Computed values

## Na<sub>4</sub>MgTe<sub>2</sub>Cl<sub>2</sub> (space group I4/mmm), (100) slab, 5.9 Å thick film
DFT-PBE results
specific surface energy: 0.09 J/m2

## rhombohedral barium titanium oxide, neutral Ti self-interstitial (Ti<sub>i</sub>), simulation box of 35 atoms
HSEsol results
computed widest DOS gap near the Fermi level E<sub>F</sub>: 1.934 eV
computed HOMO-LUMO gap: 0.000 eV
total magnetization of the cell: 2 Bohr magnetons
largest local magnetic moment (spin contribution): 0.750 Bohr magnetons
expt.: undoped BaTiO3 (phase not stated): band gap = 3.41 eV (polycrystal, thermal gap extrapolated to 0 K from high-temperature redox enthalpies, high-temperature equilibrium conductivity)

## LaRh<sub>3</sub>B (space group Pm-3m), C on the B site (C<sub>B</sub>), substitution level 1/8
DFT-PBEsol results
energy of substitution: 1.18 eV

## PdNiGeSi (space group P2<sub>1</sub>/m)
PET-OMat-S (machine-learned potential) results
enthalpy of formation: -0.41 eV per atom

## GaAl<sub>2</sub>SbAs<sub>2</sub> (space group I-4m2), (100) slab, 6.3 Å thick film
RPBE results
EA: 4.62 eV

## face-centered cubic metallic lithium
AM05 results
computed VBM–CBM gap: 0.00 eV
expt.: Li (phase not stated): band gap = 0 eV (a metal, no gap)

## CdHg<sub>5</sub>Se<sub>3</sub>S<sub>3</sub> (space group Pm)
DFT-PBE results
volume per atom: 28.6 A^3/atom

## WMoSTe3 (space group P3m1)
DFT-PBE results
computed widest DOS gap near the Fermi level E<sub>F</sub>: 0.203 eV
computed HOMO-LUMO gap: 0.203 eV

## ZrSeTe (space group R3m)
DFT-PBE results
computed VBM–CBM gap: 0.00 eV

## β-carborundum, (110) slab, 9.3 Å layer with hydrogen surface passivation
PBE+D3(BJ) results
EA: 2.88 eV

## PtS2 (space group P-3m1), sheet, 2 layers
DFT (LDA) results
cleavage energy: 0.36 J/m2

## HgPBr (space group Cm), freestanding sheet, number of layers: 1
DFT (LDA) results
remark: doubtful
electron work function: 3.74 eV

## Sr3P4 (space group Fdd2), (010) surface, 12.9 Å film
DFT-PBEsol results
ionization potential: 3.31 eV

## tungsten monophosphide (space group P-6m2)
DFT-r2SCAN results
density of states N(E) averaged over approximately E<sub>F</sub> ± 0.4 eV: 0.357 states/eV per atom

## TiMoP<sub>2</sub> (space group Imm2), Cl on the P site (Cl<sub>P</sub>) (next to 4 Mo and 2 Ti), substitution level 1/18
DFT-r2SCAN results
energy of substitution: 1.80 eV

## In<sub>2</sub>Ga<sub>2</sub>Se<sub>3</sub>Te (space group P3m1), Bi on the Te site (Bi<sub>Te</sub>), substitution level 1/4
PBE+D3(BJ) results
remark: doubtful: the moment doesn't fit the electron count, so bands are partly filled on this k-mesh
computed HOMO-LUMO gap: 0.000 eV

## In<sub>2</sub>AlGaS<sub>6</sub> (space group R3)
PBE+D3 results
remark: doubtful: it includes the strain energy of another functional's geometry
enthalpy of formation: -0.80 eV per atom

## CdPb2Br6, sheet
PET-OMAD-S (machine-learned potential) results
average in-plane Young's modulus of the sheet: 15.89 N/m

## B2 CoFe (space group Pm-3m)
DFT-PBE results
volume per atom: 11.5 A^3/atom
expt.: volume = 11.66 Å³/atom (diffraction)

## ordered Si<sub>0.5</sub>Ge<sub>0.5</sub> (space group Amm2), neutral antisite Si on the Ge sublattice (Si<sub>Ge</sub>) (next to 1 Ge and 3 Si), in-plane biaxial strain of -1.2%, (100) orientation (pseudocubic {110}), 32-atom simulation cell, Ge-rich growth conditions
MACE-MPA-0 (machine-learned potential) results
formation enthalpy: -0.08 eV

## face-centered cubic palladium, neutral C in an interstitial position (C<sub>i</sub>), 27-atom host supercell, chemical potentials taken from the elemental phases
PET-OMat-S (machine-learned potential) results
formation enthalpy: 0.30 eV

## TiNbGe<sub>2</sub> (space group Cmmm)
DFT-PBEsol results
remark: without LO-TO splitting
maximum zone-center phonon frequency (no LO-TO splitting): 288 cm⁻¹

## rock salt strontium monotelluride, (110) slab, 11.9 Å thick film
DFT-PBE results
EA: 2.60 eV
expt.: SrTe (Fm-3m): electron affinity = 2.4 eV (temperature dependence of conductivity and thermionic emission)

## K<sub>2</sub>Sb<sub>4</sub>S<sub>7</sub> (space group C2/c), neutral antisite Sb on the K sublattice (Sb<sub>K</sub>), 26-atom host supercell, chemical potentials taken from the elemental phases
PET-OMat-S+D3(BJ) (machine-learned potential) results
formation enthalpy: 3.04 eV